1. gallium vanadate (GaVO4) in I-4, #82, pressure: 6 GPa: HSE cell volume per atom 13.5 A^3/atom
2. Cs3BS2O in Pm: r²SCAN+D3(BJ) cell volume per atom 45.5 A^3/atom
3. HgS2Se2Zn3 in C2, #5: Stillinger-Weber (force field) cell volume per atom 22.6 A^3/atom
4. B4MgSc in Pmma, #51, SL with (m, n) = (2, 2): r²SCAN cell volume per atom 9.8 A^3/atom
5. Hf2S5SeTi in Cm, #8: r²SCAN+D3(BJ) cell volume per atom 21.9 A^3/atom
6. MgCd2Zn2O5 in R3m, -1% biaxial strain in the (10-10) plane: HSE cell volume per atom 13.4 A^3/atom
7. L12 TiPt3 in Pm-3m: GGA-PBEsol cell volume per atom 14.8 A^3/atom; vs observed: volume = 14.80 Å³/atom (diffraction)
8. BaRh2GaAs in I4mm, +1% biaxial strain in the (100) plane: HSE cell volume per atom 21.4 A^3/atom